First-principles data

MoAu2 (space group Immm)
functional: GGA-PBEsol
lowest optical-branch frequency at the BZ center (negative for an imaginary mode): 70.79 1/cm

Mg2Pt9Ru (space group P4/mmm)
functional: rev-vdW-DF2
DOS within ~0.4 eV of EF: 0.992 states/eV per atom

NbVZr2Ti4As4 (space group Amm2)
functional: HSE
magnetization M: 0.1 μ_B/atom

CaSeF6 (space group C2/m)
functional: r²SCAN
V/N: 17 Å³ per atom

BaAuAg (space group C2/m), ε_[100] = -2.25%, uniaxial
functional: TM
DOS within ~0.2 eV of EF: 0.397 states/eV per atom

HfZrMoTiO8 (space group P222), +0.8% uniaxial strain along [010]
functional: sX-LDA
magnetization M: 0.2 μ_B/atom

V2CrMn3 (space group R-3m)
functional: DFT-LDA
DOS within ~0.2 eV of EF: 1.793 states/eV per atom

SnGeSi4N8 (space group Pm), ε_[100] = +0.5%, uniaxial
functional: HSE06@PBE
calculated VBM–CBM gap: 4.3 eV

LiTlO (space group C2/m)
functional: MACE-MPA-0+D3(BJ) (machine-learned potential)
lowest optical-branch frequency at the BZ center (negative for an imaginary mode): 43.58 1/cm

FeIr3 (space group Pm-3m), ε_[110] = +1.5%, uniaxial
functional: OFR2
magnetization M: 0.0 μ_B/atom

wurtzstannite copper zinc tin sulfide, P = 12 GPa
functional: HSE
calculated VBM–CBM gap: 1.7 eV

hexagonal lanthanum oxysulfide, (0001) plane strained biaxially by +3%
functional: DFT-LDA
V/N: 20 Å³ per atom
experiment: unstrained La2O2S (P-3m1): volume = 19.70 Å³/atom (diffraction)

C2N2Se (space group Pbca), in the unit cell of C2N2S
functional: r2SCAN+D3(BJ)
direction-averaged hole mass mh (harmonic mean): 1.759 m0

CrPd3 (space group I4/mmm), at 7.5 GPa
functional: GGA-PBEsol
DOS within ~0.2 eV of EF: 1.207 states/eV per atom
spin polarization around the Fermi energy: 56.74 %
highest spin magnetic moment among all atomic sites: 2.508 μB

RuWPtAl (space group F-43m)
functional: PET-OMat-S (machine-learned potential)
E_form: 0.0 eV per atom

CsY2TlSe4 (space group P-6m2)
functional: MS2
remark: doubtful: it includes the strain energy of another functional's geometry
E_form: -1.7 eV per atom

Zr3GeO8 (space group I-42m), at 3 GPa
functional: HSE
electron effective mass m*: 1.19 m0

ReNi4Pd2Zn (space group P-4m2)
functional: r²SCAN
ρ: 11.71 g/cc
mean NN distance: 2.564 angstrom
unit-cell edge length a: 3.651 angstrom
c: 7.438 angstrom
⟨d⟩ from the Re site to its 12 NNs: 2.582 angstrom

V4ZnC2As (space group P-6m2)
functional: HSE12s
V/N: 12 Å³ per atom

Si3NbC2N2 (space group R3m)
functional: r2SCAN+D3(BJ)+SOC
remark: doubtful: it includes the strain energy of another functional's geometry
E_form: -0.2 eV per atom

WSI4 (space group P-1)
functional: DFT-LDA
remark: doubtful
direction-averaged hole mass mh (harmonic mean): 0.652 m0

Ga2AlBN4 (space group P-6m2)
functional: vdW-DF3-opt1
calculated Eg (direct): 1.263 eV

WSn2S4Se2 (space group C2/m)
functional: vdW-DF3-opt2
remark: doubtful: it includes the strain energy of another functional's geometry
E_form: -0.4 eV per atom

TaCoRu (space group P63/mmc)
functional: WC
calculated VBM–CBM gap: 0.0 eV

CaAlCl5 (space group C2/c)
functional: HSE
electron effective mass m*: 0.67 m0

Rh3Ni3Ru2Al8 (space group P4/mmm), P4/mmm configuration, 67% heteroatomic pairs
functional: DFT-LDA
remark: doubtful: it includes the strain energy of another functional's geometry
E_form: -0.8 eV per atom

W3Pt (space group Pm-3n), (001) plane strained biaxially by +1%
functional: TM
V/N: 16 Å³ per atom

BaCaCuZn4Ge3 (space group P-4m2), (001) plane strained biaxially by -1.5%
functional: PET-OMat-S (machine-learned potential)
V/N: 20 Å³ per atom

Ni2ZrTi (space group C2/m), P = 7.5 GPa
functional: v2-sregTM
DOS within ~0.2 eV of EF: 0.602 states/eV per atom

MnFePt3Ni3 (space group C2/m)
functional: DFT-LDA
remark: doubtful: it includes the strain energy of another functional's geometry
E_form: -0.1 eV per atom

Fe2Co2In (space group R-3m)
functional: r²SCAN
elastic tensor component C13: 85.81 GPa
elastic tensor component C33: 267.2 GPa
elastic tensor component C44: 60.05 GPa
highest spin magnetic moment among all atomic sites: 2.987 μB
orbital part of the moment on the most strongly magnetic element: 0.049 μB
Poisson's ratio νH in the Hill approximation: 0.294

chi-WCo3, (0001) plane strained biaxially by -2.4%
functional: HSE
DOS within ~0.2 eV of EF: 0.195 states/eV per atom
spin polarization around the Fermi energy: -24.12 %
highest spin magnetic moment among all atomic sites: 1.135 μB